| crystal | space group | theory | atomic volume [Å3/atom] | measured |
|---|---|---|---|---|
| monoclinic O2W | - | DFT (LDA) | 10.8 | volume = 11.09 Å³/atom (diffraction) |
| rhombohedral GeO4Zn2 | - | B3LYP | 13.7 | volume = 13.41 Å³/atom (diffraction) |
| VMoO5 | P4/n | optB88-vdW | 13.5 | volume = 13.30 Å³/atom (diffraction) |
| L12 FePd3 | Pm-3m | DFT (LDA) | 13.6 | - |
| baddeleyite-type HfO2 | - | LAK | 11.8 | volume = 11.53 Å³/atom (diffraction) |
| F12H24N6O12S3Sb4 | P3, no. 143 | r2SCAN+D3 | 10.0 | - |
| α-O2Te | - | BLYP | 17.3 | volume = 14.70 Å³/atom (diffraction) |
| DyVO4 | I41/amd | LAK | 13.5 | volume = 13.42 Å³/atom (diffraction) |
| Bi7O5F11 | C2 | RPBE | 16.8 | volume = 14.85 Å³/atom (293 K, diffraction) |
| magnesiochromite (Cr2MgO4) | - | rVV10 | 10.6 | volume = 10.32 Å³/atom (293 K, diffraction) |
| NaCl-type NNd | - | optB88-vdW | 17.1 | volume = 16.90 Å³/atom (diffraction) |
| K2Hg(CN)4 | Fd-3m | HSE06+D3 | 23.4 | volume = 23.61 Å³/atom (diffraction) |